First-principles data

full-Heusler Rh₂NiSn / HSE06 / calculated band gap 0.00 eV
Sc₃SiS₂ (space group Immm, no. 71), neutral silicon-on-sulfur antisite defect, 30-atom cell, chemical potentials of the pure elements / WC (remark: doubtful: it includes the strain energy of another functional's geometry) / formation energy 3.10 eV
TaNbWMo₃ (space group P2₁/m, no. 11), (0 0 1)-oriented surface, film thickness 8.5 Å / HSEsol / work function 4.17 eV
Bi2S2Te (space group R3m) / r2SCAN+D3(BJ) / volume 28.7 Å³ per atom
lutetium fluoride (LuF₃) (space group Pm3̄m, no. 221), neutral lutetium vacancy, 32-site supercell / r²SCAN / net spin moment of the cell 3 μB / largest spin moment on one atom 0.472 μB
MgCdSSe (space group Pm, no. 6), chlorine on the sulfur site (next to 3 Cd and 1 Mg), sublattice concentration 1/8 / r²SCAN / lattice constant a 5.934 Å / lattice constant b 4.203 Å / lattice constant c 8.400 Å / mean distance from the doped site to its 4 nearest neighbours 2.750 Å / change in volume per atom 1.995 %
BaAg2InSn (space group Imm2) / PET-MAD-S 1.6 (machine-learned potential) / bulk modulus 47 GPa
HfTaS₂Se₂ (space group C2/m, no. 12), two-dimensional crystal, 1 ML / HSE06+D3(BJ) (remark: doubtful) / work function 5.02 eV
beta-B₃Si, rhodium on the silicon site (site 1 of 2), sublattice concentration 1/8 / r²SCAN / net spin moment of the cell 1 μB / largest spin moment on one atom 0.390 μB
thorium(IV) nitride (Th₃N₄) (space group R3̄m, no. 166), neutral thorium vacancy (4-fold site), 28-site supercell / r²SCAN / calculated widest gap near the Fermi level 2.198 eV / calculated gap between filled and empty levels 0.000 eV [observed: undoped Th3N4 (R-3m): band gap 1.7 eV]
U₂CuAuSn₂ (space group P6̄m2, no. 187), gallium on the tin site (next to 2 Au, 3 Cu and 6 U), dopant: Ga, 25% / GGA-PBEsol / density of states within about 0.4 eV of the Fermi level 1.458 states/eV per atom / spin polarisation near the Fermi level 37.36 % / net spin moment of the cell 9.919 μB / largest spin moment on one atom 1.800 μB
MgZrN₂, thin film exposing the (001) face, approximately 11 Å in thickness, {11-20}-oriented with respect to the parent hexagonal axes / r²SCAN / electron affinity 1.76 eV
CdSn3Zn2O6 (space group Pm), S substituting for O (site 3 of 6), 1 in 12 / r2SCAN+D3(BJ) / calculated widest gap near the Fermi level 0.467 eV / calculated gap between filled and empty levels 0.467 eV
V₂MoFe (space group Fm3̄m, no. 225) / HISS+SOC (remark: doubtful) / mean Fermi velocity 3.043 10⁵ m/s
CuZnBi (space group F4̄3m, no. 216), (1 1 0)-oriented surface, film thickness 6.6 Å / PET-OMat-S (machine-learned potential) / surface energy 0.45 J/m²
VHf₃NbC₅ (space group Imm2, no. 44), (0 1 0)-oriented surface, film thickness 9.0 Å / MGGAC / work function 3.80 eV